DFT results

orthorhombic PtCo₂ (No. 63), uniaxial [100] strain of -3.6%, laterally clamped by hybrid DFT (HSE06) -> theoretical band gap 0.00 eV
trigonal Pt₂NbSSe₅ (No. 156) by r2SCAN+rVV10 -> density of states within about 0.2 eV of the Fermi level 0.280 states/eV per atom
tetragonal GaCo₄ (No. 87), -1.2% (001) biaxial strain by DFT-LDA -> net magnetic moment 0.92 μB per atom
TiNi2Al (P4/mmm) by BEEF-vdW -> volume 13.1 Å³ per atom
orthorhombic Ga₂In₃P₂As₃ (No. 44), ε_biax = -3.6% in the (010) plane, all other strains zero by DFT (r2SCAN) -> energy relative to the unstrained cell 36.25 meV/atom, mean in-plane stress, positive in tension -6.863 GPa
orthorhombic Hg₂ZnMgSeTe₃ (No. 39) by PET-OMat-S (machine-learned potential) -> formation energy -0.46 eV per atom
orthorhombic ScZn₂LiO₄ (No. 39) by AM05 -> mean electron effective mass 0.48 electron masses
monoclinic Ti₃Zr₂Si₄ (No. 14) by PET-OMAD-S (machine-learned potential) (remark: without LO-TO splitting) -> highest zone-center phonon frequency 447 cm⁻¹
tetragonal Li₂TlCsBr₄ (No. 121) by DFT (PBEsol) -> volume 32.5 Å³ per atom
Li2ThBi2 (P-3m1), at 2 GPa by TM -> hole mass (harmonic mean over directions) 0.266 m_e
Nb2TaMo (Fm-3m) by SevenNet-l3i5 (machine-learned potential) -> longitudinal speed of sound in a polycrystal 4.635 km/s, transverse speed of sound in a polycrystal 1.428 km/s, elastic Debye temperature 186.4 K
monoclinic Zn₄CdSeTe₄ (No. 8) by Stillinger-Weber (force field) -> volume 28.2 Å³ per atom
ZrAgSi2 (P4/nmm) by hybrid DFT (HSE06) -> elastic constant C33 179.3 GPa, elastic constant C44 84.51 GPa, Poisson's ratio (Hill average) 0.248, longitudinal speed of sound in a polycrystal 6.061 km/s, transverse speed of sound in a polycrystal 3.509 km/s, elastic Debye temperature 452.0 K
trigonal Ti₃Si₅C₈ (No. 156) by DFT (PBEsol) -> volume 11.3 Å³ per atom
tetragonal Mg₈RhU₂ (No. 123) by DFT (PBEsol) -> formation energy 0.38 eV per atom
monoclinic yttrium dicarbide (YC₂) (No. 15) by DFT (PBEsol) -> volume 13.6 Å³ per atom [expt.: YC2 (I4/mmm): volume 13.95 Å³/atom (diffraction)]